| formula | space group | case | method | remark | calculated energy band gap [eV] | lab value |
|---|---|---|---|---|---|---|
| CdSb-type zinc monoantimonide | - | -2% [100] uniaxial strain | r2SCAN | - | 0.33 | unstrained ZnSb (Pbca): band gap = 0.5 eV (298 K) |
| ordered Ba<sub>0.5</sub>Ca<sub>0.5</sub>O | P4/mmm | using the BaSrO<sub>2</sub> cell parameters | HSE06@PBE | - | 3.83 | - |
| 2H-SnS2 | P-3m1 | - | LDA | - | 0.85 | band gap = 2.22 eV (CdI2 type, single crystal, 300 K, indirect, allowed transitions, optical absorption) |
| KLaTe2 | R-3m | - | LDA | - | 1.60 | - |
| Ga<sub>2</sub>AlN<sub>3</sub> | Immm | +0.5% [001] uniaxial strain | HSE06@PBE | - | 2.50 | Ga2AlN3 (alloy, P63mc): band gap = 4.09 eV (film, photoluminescence peak) |
| ordered Nb<sub>0.5</sub>Ta<sub>0.5</sub>O<sub>2</sub> | I-4m2 | - | BLYP | - | 0.00 | - |
| ordered Ga<sub>0.5</sub>Al<sub>0.5</sub>N | P3m1 | - | PBE0 | - | 4.67 | - |
| W2Mo2Se3Te5 | Pm | +2.25% shear strain between [100] and [010] | rev-vdW-DF2 | - | 0.00 | - |
| InSbSe<sub>2</sub> | P3m1 | - | B3PW91 | - | 1.74 | - |
| CuAu-I Ga<sub>0.5</sub>Al<sub>0.5</sub>As | - | - | LDA | - | 1.05 | - |
| Ge<sub>8</sub>Si<sub>7</sub>C | Cm | - | GFN1-xTB (tight binding) | doubtful: so small a gap may close between the k-points | 0.03 | - |
| Ru<sub>2</sub>Co | P6<sub>3</sub>/mmc | - | PBE | - | 0.00 | - |
| ordered In<sub>0.5</sub>Al<sub>0.5</sub>P<sub>0.5</sub>Sb<sub>0.5</sub> | Pmm2 | biaxially strained by +0.75% in the (010) plane | GLLB-SC | - | 0.81 | - |
| gallium(III) phosphide (GaP) | - | using the GaAs cell parameters | B3LYP | - | 2.01 | unstrained GaP (zincblende, F-43m): band gap = 2.25 eV (indirect) |
| CdPbSTe | R3m | using the CdSnSTe cell parameters | HSE06 | - | 0.76 | - |
| ThCr2Si2-type BaPd<sub>2</sub>As<sub>2</sub> | I4/mmm | initial space group I4/mmm | PBEsol | - | 0.00 | band gap = 0 eV (a metal, no gap) |
| Zr<sub>4</sub>CAs<sub>4</sub> | I4/mmm | biaxially strained by -3.6% in the (001) plane | HSE06 | - | 0.00 | - |
| copper(II) oxide (CuO) | P4<sub>2</sub>/mmc | biaxially strained by +3% in the (100) plane | TPSS | - | 0.00 | - |
| Al4PAs2Sb | Amm2 | - | PBE | - | 0.68 | - |
| Li<sub>2</sub>ZnTiH<sub>8</sub> | P-1 | +3% [001] uniaxial strain | PBE0 | - | 3.11 | - |
| ordered MnZr<sub>0.5</sub>Ti<sub>0.5</sub>O<sub>3</sub> | R3 | biaxially strained by -1.5% in the (0001) plane | PBE | - | 1.17 | - |
| RbSnClI<sub>2</sub> | P4/mmm | under 4 GPa | PBE+D3(BJ) | - | 0.00 | - |
| ZrSi<sub>2</sub>O<sub>6</sub> | C2 | - | GLLB-SC | - | 8.90 | - |
| B<sub>2</sub>NP | R3m | biaxially strained by -2% in the (0001) plane | HSE03 | - | 0.25 | - |
| MgZnO2 | Pmn21 | +1% uniaxial strain along [010] | HSE06@PBE | - | 3.42 | Mg0.5Zn0.5O (alloy): band gap = 4.5 eV (film, metastable solid solution) |
| NaZnHCl2 | Pmmm | at 5 GPa | HSE06@PBE | - | 3.53 | - |
| LaHg<sub>2</sub> | P6/mmm | biaxially strained by -2% in the (0001) plane | revPBE | - | 0.00 | - |
| HfSnS<sub>4</sub> | Cmmm | biaxially strained by -1.5% in the (001) plane | WC | - | 0.00 | - |
| Al4PAs3 | Pmm2 | - | PBE0 | - | 2.67 | - |
| ordered Hf<sub>0.5</sub>Zr<sub>0.5</sub>N | C2/m | - | PBE | - | 0.00 | - |
| CoAl2 | P-3m1 | at 8 GPa | PBE | - | 0.00 | - |
| TaVO5 | Pm | at 20 GPa | LDA | - | 1.18 | - |